Computed values

Formula, Space group, Method, Volume [Å³ per atom], experiment
hexagonal SmAuSn, "P6_3mc, #186", r2SCAN, 24.3, -
tetragonal Fe3Rh4Ge, "P4/mmm, #123", r2SCAN, 13.3, -
SrPdRuO6, P312, r2SCAN, 13.8, -
C10H4AgN2S8, Pnnm, r2SCAN+rVV10, 14.5, -
orthorhombic TcClF3, "Cmmm, #65", r2SCAN+rVV10, 16.1, -
AgInGaBi, F-43m, r2SCAN, 23.9, -
monoclinic CeCoOSe2, "C2/m, #12", r2SCAN, 17.5, -
triclinic C12H12Cl4N2Pt, "P-1, #2", r2SCAN+rVV10, 11.3, "volume = 11.68 Å³/atom (173 K, diffraction)"
orthorhombic Ti3Sb, "Cmcm, #63", r2SCAN, 17.7, Ti3Sb (Pm-3n): volume = 17.76 Å³/atom (diffraction)
orthorhombic Sr2PuO4, "Pbam, #55", r2SCAN, 16.1, -
cubic MgPdCuGa, "F-43m, #216", r2SCAN, 14.4, -
monoclinic Na3PuTi2Te6, "C2/m, #12", r2SCAN+rVV10, 28.6, -
rhombohedral Fr2NbTe3O12, "R-3m, #166", r2SCAN, 15.6, -
MnNiSb2, P-3m1, r2SCAN, 19.3, -
Ag2CuSnSe4, I-4, r2SCAN+rVV10, 25.0, -
orthorhombic Ca2LaMg2, "Cmcm, #63", r2SCAN, 33.7, -
Cs3PtP2, C2/c, r2SCAN+rVV10, 33.9, -
BaV12S16, Cm, r2SCAN, 18.1, -
hexagonal CaPtIn, "P-62m, #189", r2SCAN, 22.3, CaPtIn (Pnma): volume = 22.16 Å³/atom (diffraction)
C17H20AlNS, P-1, r2SCAN+rVV10, 9.6, -
monoclinic C5H9N5S, "P2_1/c, #14", r2SCAN+rVV10, 8.8, "volume = 9.12 Å³/atom (120 K, diffraction)"
trigonal K3HgZn2F9, "P-3m1, #164", r2SCAN, 14.8, -
tetragonal ZrGeMoO6, "P4_2nm, #102", r2SCAN+U, 11.2, -
tetragonal La4Y3Mg, "P4/mmm, #123", r2SCAN, 35.0, -